Computed values

Crystal  Space group  Case  Method  Remark  Result  observed
Ir2TaV5  P-4m2  -  DFT (r2SCAN)  -  ρph(300 K) in the ab plane 18.38 μΩ·cm; c-axis ρe-ph at 300 K 18.39 μΩ·cm; λe-ph 0.234; mean free path le of conduction electrons at 300 K 8.261 nm  -
AgBiF6Hg  P3  -  hybrid DFT (HSE06)  -  computed min. direct gap 3.769 eV  -
Cu4HfZn  F-43m  -  DFT (r2SCAN)  -  computed Eg 0.00 eV  -
FInO3Pb2  P4/nmm  -  hybrid DFT (HSE06)  -  ΔHf -1.40 eV atom⁻¹  -
HfMn4Zr  F-43m  ε = +1% along [110], all other strain components zero  DFT (PBEsol)  -  mean nearest-neighbour distance 2.581 Å; minimum first-shell distance around Zr 2.860 Å; longest Zr–neighbour distance in the first coordination sphere 3.006 Å  -
GaSnSrZn2  Imm2  -  PET-MAD-S 1.6 (machine-learned potential)  -  lowest optical-branch frequency at the BZ center (negative for an imaginary mode) 21.46 cm^-1  -
L12 PdCu3  Pm-3m  -  DFT (r2SCAN)  -  mass per unit volume 9.953 g/cm^3; mean nearest-neighbour distance 2.597 Å; unit-cell edge length a 3.673 Å; shortest Pd–X distance (X any atom) 2.597 Å  a = 3.662 Å (α', ordered Cu3Au type)
Ge3S2Sn2Te3  Cm  -  PET-MAD-S 1.6 (machine-learned potential)  -  lowest optical-branch frequency at the BZ center (negative for an imaginary mode) 37.59 cm^-1  -
MgSc3Ru2  P4/mmm  -  hybrid DFT (HSE06)  -  ΔHf -0.61 eV atom⁻¹  -
CaPt2Ti2  I4/mmm  -  DFT (r2SCAN)  without LO-TO splitting  top zone-centre optical mode 301 cm^-1  -
baddeleyite-type NOTa  -  -  DFT (r2SCAN)  without LO-TO splitting  top zone-centre optical mode 845 cm^-1  highest zone-centre phonon 835 cm⁻¹ (powder, Raman at ambient conditions)
GePb5Sn2  Cmm2  under biaxial strain of +3% in the (001) plane  DFT (r2SCAN)  -  longest Ge–neighbour distance in the first coordination sphere 2.812 Å; strain perpendicular to the (001) plane -3.659 %  -